Simulation summary

Crystal, Symmetry, Case, Method, Result, experimental value
cubic BeCu2O4, "Fd-3m, No. 227", -, DFT (r2SCAN), mass per unit volume 5.46 g cm⁻³; decomposition energy ΔEd (compound minus competing phases) 108 meV per atom; cohesive energy Ec 4.47 eV/atom, -
triclinic TcAs4, "P-1, No. 2", -, hybrid DFT (HSE06), computed energy gap 0.76 eV, -
orthorhombic Tl3In2O10H5, "Pmn2_1, No. 31", -, r2SCAN+rVV10, mass per unit volume 7.86 g cm⁻³; decomposition energy ΔEd (compound minus competing phases) 9 meV per atom; cohesive energy Ec 3.84 eV/atom, -
cubic V2BaF12, "Fd-3, No. 203", -, hybrid DFT (HSE06), computed smallest direct gap 5.31 eV; mass per unit volume 1.42 g cm⁻³; decomposition energy ΔEd (compound minus competing phases) 34 meV per atom, -
trigonal TiInMn2Te5, "P3, No. 143", -, r2SCAN+rVV10, maximum magnetic moment on an individual atom 4.30 μB; magnetic polarization J 0.00 T; Fermi-level spin polarization magnitude 1 %; energetic preference for ferromagnetism over the lowest-lying alternative ordering -233 meV per magnetic atom, -
orthorhombic BeSrSi5, "Cmc2_1, No. 36", -, DFT (r2SCAN), formation enthalpy -0.10 eV/atom, -
orthorhombic Sr2O4, "Cmcm, No. 63", -, DFT (r2SCAN), formation enthalpy -1.87 eV/atom, SrO2 (I4/mmm): formation enthalpy = -153.6 kcal/mol (298 K)
FePtIrTe5, P3m1, -, DFT (r2SCAN), net magnetic moment μ 0.00 μB/atom, -
monoclinic GaLi5S4, "P2_1/m, No. 11", -, r2SCANh, cell volume per atom 16.8 Å3/atom, -
tetragonal niobyl phosphate, "P4_12_12, No. 92", -, DFT (r2SCAN), net magnetic moment μ 0.00 μB/atom, -
Ni5Pt7, P4/mmm, (113) surface, DFT (r2SCAN), surface energy σ 1.73 J m⁻², -
tetragonal Co18Nd13H24, "P4/mmm, No. 123", -, DFT (r2SCAN), formation enthalpy -0.44 eV/atom, -
rhombohedral TiCaAs2, "R-3m, No. 166", -, DFT (r2SCAN), net magnetic moment μ 0.00 μB/atom, -
triclinic RuAg4O5, "P-1, No. 2", -, DFT (r2SCAN), formation enthalpy -0.43 eV/atom, -
tetragonal PbPd8, "I4/mmm, No. 139", -, DFT (r2SCAN), net magnetic moment μ 0.00 μB/atom, -
monoclinic GaYLa2O6, "P2_1/c, No. 14", -, DFT (r2SCAN), mass per unit volume 6.53 g cm⁻³; cohesive energy Ec 6.51 eV/atom, -
monoclinic W3O3I5, "P2_1/c, No. 14", NM calculation, r2SCAN+rVV10, formation enthalpy -0.92 eV/atom, -
triclinic Zr12K23ClO36, "P1, No. 1", -, hybrid DFT (HSE06), mass per unit volume 3.31 g cm⁻³; decomposition energy ΔEd (compound minus competing phases) 46 meV per atom, -
orthorhombic BeMg2O3, "Pmn2_1, No. 31", -, DFT (r2SCAN), formation enthalpy -2.93 eV/atom, -
orthorhombic MgSm2O4, "Pbam, No. 55", -, r2SCANh, mass per unit volume 7.04 g cm⁻³; decomposition energy ΔEd (compound minus competing phases) 140 meV per atom, -
tetragonal B2S, "I4_1/amd, No. 141", (112) surface, DFT (r2SCAN), surface energy σ 1.66 J m⁻², -
cubic BeCu2, "Fd-3m, No. 227", -, DFT (r2SCAN), formation enthalpy 0.00 eV/atom, -
orthorhombic Pt4Ge5, "Pmn2_1, No. 31", -, DFT (r2SCAN), mass per unit volume 12.07 g cm⁻³; decomposition energy ΔEd (compound minus competing phases) 39 meV per atom; cohesive energy Ec 5.08 eV/atom; total DOS at the Fermi energy 0.27 per eV per atom, -
rhombohedral OsTlO3, "R-3, No. 148", -, hybrid DFT (HSE06), computed smallest direct gap 2.03 eV, -
CoTi2Se4, C2/m, -, DFT (r2SCAN), net magnetic moment μ 0.00 μB/atom, -
hexagonal CaAs, "P-62m, No. 189", -, AFQMC on cohesion (with the RPA's size correction), AFQMC cohesive energy 3.59 eV/atom; fraction of the cohesive energy due to electron correlation 43 %, -
CdBeO2, P21/c, -, DFT (r2SCAN), formation enthalpy -2.08 eV/atom, -
tetragonal Mn2FeGa, I-4m2, -, DFT (r2SCAN), maximum magnetic moment on an individual atom 3.68 μB; magnetic polarization J 0.22 T; Fermi-level spin polarization magnitude 42 %, "Mn2FeGa (tetragonal Heusler (D0_22-type), I4/mmm): saturation moment per atom = 0.1775 μB (5 K, magnetometry)"
tetragonal InNiPt2, "P4/mmm, No. 123", -, DFT (r2SCAN), formation enthalpy -0.36 eV/atom, -
cubic V8Sr7O24, "Pm-3m, No. 221", -, DFT (r2SCAN), cell volume per atom 11.4 Å3/atom, -
monoclinic VRhS4, "P2/c, No. 13", -, r2SCAN+rVV10, mass per unit volume 4.28 g cm⁻³; decomposition energy ΔEd (compound minus competing phases) 78 meV per atom; cohesive energy Ec 4.60 eV/atom, -
rhombohedral Fe2CuS4, "R3m, No. 160", -, DFT (r2SCAN), cell volume per atom 15.6 Å3/atom, -